Within DFT (PBEsol), AgCuAl2Se2Te2 [C2] is found to have a formation energy per atom of -0.42 eV/atom.

Within MACE-MPA-0 (machine-learned potential), GdDyH6 [P-6m2] (1:1 superlattice) is found to have a formation energy per atom of -0.69 eV/atom.

Within MACE-MPA-0 (machine-learned potential), MgCo2In [P4/mmm] is found to have a formation energy per atom of 0.11 eV/atom.

CsKNb2N4 [F-43m] was studied in r2SCAN meta-GGA (remark: doubtful: two programs disagree under PBEsol), where its formation energy per atom equals -1.00 eV/atom.

Within DFT (PBEsol), CuIrAl10 [Pmmm] (2:2 superlattice) is found to have a formation energy per atom of -0.19 eV/atom.

TaNb5 [P-3m1] was studied in r2SCAN meta-GGA, where its formation energy per atom equals 0.00 eV/atom.

RbAlS2 [Ama2] was studied in HSE06 hybrid DFT, where its formation energy per atom equals -1.42 eV/atom.

BaCuSb [P63/mmc] was studied in SOGGA, where its formation energy per atom equals -0.68 eV/atom.

Hf2Zr2MnFe3 [P4mm] (2:2 superlattice) was studied in HSE06 hybrid DFT (remark: doubtful), where its formation energy per atom equals 0.16 eV/atom.

FeCoC [P21212] (2:2 superlattice) was studied in r2SCAN meta-GGA (remark: doubtful: it includes the strain energy of another functional's geometry), where its formation energy per atom equals 0.22 eV/atom.

Within r2SCAN+rVV10, In2As2TeSSe4 [P3m1] (1:1 superlattice) is found to have a formation energy per atom of -0.33 eV/atom.

In experiments on PdCu (Pm-3m), the formation enthalpy is -0.131 eV/atom. Within r2SCAN meta-GGA, β-PdCu is found to have a formation energy per atom of -0.13 eV/atom.

Within r2SCAN meta-GGA, Cu3Ru3Ir2 [P-6m2] (1:1 superlattice) is found to have a formation energy per atom of 0.22 eV/atom.

CdAt2 [I-42d] was studied in HSE06 hybrid DFT, where its formation energy per atom equals -0.95 eV/atom.

Sr4Hg3Ga [Pmm2] was studied in HSE06 hybrid DFT, where its formation energy per atom equals -0.47 eV/atom.

Co2ZrSiGe [Cmmm] (1 + 1 superlattice) was studied in r2SCAN meta-GGA, where its formation energy per atom equals -0.60 eV/atom.